At the GGA-PBE level, TiNiGe2 (Pmn2_1) (uniaxial strain ∥ [100]: -2.25%) shows a volume of 15.0 Å³ per atom.

According to rev-vdW-DF2, Mn2PBr (R3m) has a volume of 19.4 Å³ per atom.

According to GGA-PBEsol, ordered In0.5Al0.5N (P3m1) (biaxially strained by -1% in the (0001) plane) has a volume of 12.7 Å³ per atom.

At the rigid-ion Morse (force field) level, ordered Sn0.75Ge0.25O2 (C2/m) (biaxially strained by +1% in the (001) plane) shows a volume of 11.4 Å³ per atom.

According to GGA-PBEsol, Hf4C3N (Pm-3m) has a volume of 12.0 Å³ per atom.

According to GGA-PBE, HoFe3Si7 (R-3c) has a volume of 13.5 Å³ per atom.

According to r²SCAN, FeZn (Pm-3m) (remark: doubtful) has a volume of 12.8 Å³ per atom.

According to GGA-PBEsol, ordered Ge0.3Si0.7 (Imm2) (biaxially strained by -0.8% in the (001) plane) has a volume of 20.6 Å³ per atom.

At the GGA-PBE level, Bi2O2S (bismuth oxysulfide) (I4/mmm) shows a volume of 18.4 Å³ per atom.

According to GGA-PBEsol, Zr4Fe6AlSb (P-3m1) (AFM stacking of FM (0001) layers) has a volume of 14.9 Å³ per atom.

According to PET-OMAD-S (machine-learned potential), BaCdSb2 (I4/mmm) (-3% biaxial strain in the (001) plane) has a volume of 29.7 Å³ per atom.

At the r²SCAN level, ordered InTe0.5Se0.5 (P4/mmm) shows a volume of 26.2 Å³ per atom.

According to PET-OMat-S (machine-learned potential), ordered CdS0.5Se0.5 (P-4m2) (uniaxial strain ∥ [100]: -1%) has a volume of 27.9 Å³ per atom.

According to LDA, TiAs (titanium arsenide) (F-43m) has a volume of 22.4 Å³ per atom.

According to r²SCAN, Ti3Hf2C2N3 (R3m) (biaxially strained by +1.2% in the (0001) plane) has a volume of 10.9 Å³ per atom.

At the PBE+D3(BJ) level, WMoS3Se (P3m1) (biaxially strained by -1.6% in the (0001) plane) shows a volume of 17.4 Å³ per atom.

At the GGA-PBE level, TaAg (Cmmm) shows a volume of 17.9 Å³ per atom.

At the GGA-PBE level, GeSn7 (P-43m) shows a volume of 35.2 Å³ per atom.

At the GFN1-xTB (tight binding) level, zinc blende silver bromide (biaxially strained by +1% in the (001) plane) shows a volume of 31.7 Å³ per atom. In the lab, unstrained AgBr (Fm-3m) shows a volume of 24.04 Å³/atom (diffraction).

At the MACE-MPA-0 (machine-learned potential) level, Ba2SrTi3O9 (P3m1) (-1.5% biaxial strain in the (001) plane) (remark: doubtful: the cells may differ in a second way, such as a distortion that only some of them made, so their differences needn't come from the stated change) shows a volume of 12.8 Å³ per atom.

At the LDA level, ordered W0.75Mo0.25S2 (Pmm2) (biaxially strained by -1.2% in the (010) plane) shows a volume of 16.6 Å³ per atom.

According to GGA-PBE, ordered Hf0.5Zr0.5 (P-6m2) (P = 6 GPa) has a volume of 21.7 Å³ per atom.

At the LDA level, anatase-type tin dioxide shows a volume of 13.4 Å³ per atom. Experiment gives SnO2 (P42/mnm) a volume of 11.91 Å³/atom (diffraction).

According to MACE-MPA-0 (machine-learned potential), LaSnAlTiO6 (F-43m) has a volume of 11.7 Å³ per atom.

According to PBE+D3, AlIn3P4 (P-43m) has a volume of 24.8 Å³ per atom.

According to LDA, Al4PAs3 (R3m) has a volume of 21.7 Å³ per atom.

According to GGA-PBEsol, HfNF (F-43m) has a volume of 11.2 Å³ per atom.

According to PET-MAD-S 1.6+D3(BJ) (machine-learned potential), PbGePAs (R3m) (P = 4 GPa) has a volume of 25.9 Å³ per atom.

At the PET-OMat-S (machine-learned potential) level, AgCuBr2 (R-3m) shows a volume of 22.0 Å³ per atom.

According to SevenNet-0+D3(BJ) (machine-learned potential), CdZn3S2Se2 (P3m1) (uniaxial strain ∥ [1-100]: -2.4%) has a volume of 22.2 Å³ per atom.

At the PBE+U level, Cs2FeF4 (I4/mmm) shows a volume of 20.4 Å³ per atom.

At the r²SCAN level, Ir (iridium) (P = 8 GPa) shows a volume of 14.0 Å³ per atom. As measured, Ir (Fm-3m) at ambient pressure has a volume of 14.15 Å³/atom (diffraction).